* Ti2Co2NiAl (P2/m): vdW-DF-cx mean density of states in a window of roughly ±0.4 eV centred on E_F 0.872 states/eV per atom
* AlAs (P4_2/mnm): DFT-PBEsol (remark: without LO-TO splitting) ω_max(Γ) 374 cm⁻¹; vs measured: AlAs (zinc blende, F-43m): highest zone-centre phonon = 363 cm⁻¹ (Raman)
* ZrGaTl2 (I4/mmm): DFT-HSE06 cell volume per atom 21.7 Å³ per atom
* Bi4SOSe2Cl4 (Cm): r²SCAN+D3(BJ) unit-cell edge length a 23.02 Å, b-axis length 3.945 Å, c 7.534 Å, crystal density 6.042 g/cc, average nearest-neighbor distance 2.616 Å, conventional unit cell angle β 108.0 deg
* CGe2Si5 (I-42m): vdW-DF-C09 (remark: without LO-TO splitting) ω_max(Γ) 672 cm⁻¹
* defect chalcopyrite MnGa2S4, -3% (001) biaxial strain: DFT-PBEsol calculated E_gap 0.79 eV; vs measured: unstrained MnGa2S4 (I-4): band gap = 3.47 eV (single crystal, in the basal plane, spectroscopic ellipsometry)
* Cs3K2AuSb2 (R-3m), +2.4% (0001) biaxial strain: RS-DDH calculated E_gap 1.67 eV
* MoSTe (R3m), +1% (0001) biaxial strain: evGW0@r²SCAN calculated smallest direct gap 1.780 eV